hybrid DFT (HSE06) predicts that intermetallic Rh3Ni3Ru2Al8 in #123 (P4/mmm ordering, 67% unlike pairs) (remark: doubtful: it includes the strain energy of another functional's geometry) has a relative energy taking the P4/mmm atomic ordering with 50% unlike-species pairs as zero of 18.31 meV per atom.
hybrid DFT (HSE06) predicts that intermetallic YbFeIn2 in #63 has an electronic density of states near the Fermi level (within about 0.2 eV) of 0.369 states/eV per atom, an electron spin polarization in an energy window around EF of -20.63 % and a largest local magnetic moment (spin contribution) of 3.028 Bohr magnetons.
DFT (r2SCAN) gives intermetallic Mn5Ni6Al in #71 a formation enthalpy of -0.36 eV/atom.
DFT (r2SCAN) predicts that CuGe2As3 in #9 has a shortest Cu nearest-neighbour distance of 2.339 Å and a d_max from Cu to its first coordination shell of 2.361 Å.
rev-vdW-DF2 predicts that NbRe3S4Se4 in #187 has an electronic density of states near the Fermi level (within about 0.4 eV) of 0.736 states/eV per atom.
hybrid DFT (HSE06) predicts that Ti2SiN in R-3m (remark: without LO-TO splitting) has a highest-frequency Γ mode without LO–TO splitting of 628 1/cm.
PET-OMat-S (machine-learned potential) predicts that Mo3GaC2 (molybdenum gallium carbide) in #194 has a C44 of 126.8 GPa, a Voigt-Reuss-Hill Poisson ratio ν_VRH of 0.285, a vL (polycrystal) of 6.280 km/s, a vt (polycrystal) of 3.446 km/s and a Debye temperature derived from elastic moduli of 493.4 K.
hybrid DFT (HSE06) predicts that IrN2 (iridium nitride) in #14 has a me* of 1.43 m0.
DFT (LDA) gives CsCl-type RuSi a theoretical E_gap of 0.00 eV. In the lab, RuSi (P213) shows a band gap of 0.31 eV (activated resistivity).
r²SCAN+D3(BJ) gives I in I4/mmm a volume of 38.5 Å³/atom. When I (Cmce) is measured, the volume is 41.15 Å³/atom (100 K, diffraction).
SevenNet-0 (machine-learned potential) predicts that Li2CdSi in Fm-3m has a min. optical phonon freq. at Γ (imag. as negative) of 60.40 1/cm.
WC gives intermetallic Cu3ZnAl2 in #74 (-2.4% biaxial strain parallel to (001)) an electronic density of states near the Fermi level (within about 0.4 eV) of 0.180 states/eV per atom.
EAM (force field) predicts that ZrMo7 in P4/mmm (remark: without LO-TO splitting) has a highest-frequency Γ mode without LO–TO splitting of 285 1/cm.
DFT (r2SCAN) gives Fe4Cd3Ge (iron cadmium germanide) in #123 (remark: doubtful: it relaxed to a cell whose proportions differ from the given one's by over 8%; without LO-TO splitting) a highest-frequency Γ mode without LO–TO splitting of 234 1/cm.
DFT-PBEsol gives MgPb3Se2Te2 in #35 (remark: doubtful) a real part of the complex refractive index at 193 nm of 1.272.
hybrid DFT (HSE06) predicts that Y3NbO7 (yttrium niobium oxide) in #62 has a formation enthalpy of -3.49 eV/atom.
hybrid DFT (HSE06) gives Zr6C3N in #5 a formation enthalpy of -1.05 eV/atom.
SCAN+rVV10 gives D03-ordered Fe3Al (-1% biaxial strain parallel to (111)) a magnetic moment per atom of 1.82 μB per atom. In the lab, unstrained Fe3Al (Fm-3m) shows a saturation moment per atom of 1.3 μB.
DFT-PBEsol gives Mn6BSi2 in P-62m (spins ferromagnetic) a formation enthalpy of -0.39 eV/atom.
DFT-PBEsol predicts that In2AsSb in Pmc21 has a volume of 31.0 Å³/atom.
DFT (LDA) gives intermetallic Sc4Pd3 in #166 an electronic density of states near the Fermi level (within about 0.2 eV) of 0.896 states/eV per atom.
DFT (r2SCAN) gives BeMg3SeTe3 in Amm2 a harmonic mean of the directional hole effective masses of 0.438 m0, an arithmetic mean of the Voigt and Reuss shear moduli of 18.21 GPa, a Young's modulus (Voigt–Reuss–Hill average) of 48.14 GPa, a Voigt-Reuss-Hill Poisson ratio ν_VRH of 0.322 and a vL (polycrystal) of 4.215 km/s.
DFT (r2SCAN) gives intermetallic NiPt in #10 (uniaxial strain ∥ [001]: +3%) a magnetic moment per atom of 0.57 μB per atom. Experiment gives unstrained Ni0.5Pt0.5 (alloy, Fm-3m) a saturation moment per atom of 0.22 μB (average moment per atom).
DFT-PBEsol gives Al2InAs3 (aluminum indium arsenide) in #36 (uniaxial strain ∥ [001]: -1.5%) a volume of 24.3 Å³/atom.